| crystal | space group | system | theory | remark | result | experimental value |
|---|---|---|---|---|---|---|
| Ti₆Nb₂MoNi₃ | Cmmm | - | DFT (LDA) | doubtful: it includes the strain energy of another functional's geometry | formation energy referenced to the P4/mmm phases of Ti₂NbNi and Ti₂MoNi 5.875 meV/atom | - |
| ordered Sc₀.₂₅In₀.₅Al₀.₂₅N | Cmmm | at 3 GPa | DFT-HSE06 | - | calculated bandgap 2.34 eV | - |
| ZnS | P63mc | at 10 GPa | DFT-r2SCAN | without LO-TO splitting | highest optical phonon frequency at Γ 389 cm⁻¹ | ZnS (F-43m) at ambient pressure: highest zone-centre phonon = 277.5 cm⁻¹ (16 K, Raman scattering) |
| BiAsS₃ | Pmn2₁ | - | PET-OMAD-S+D3(BJ) (machine-learned potential) | - | maximum zone-centre phonon frequency ω_max of the modelled cell 341.9 cm⁻¹ | - |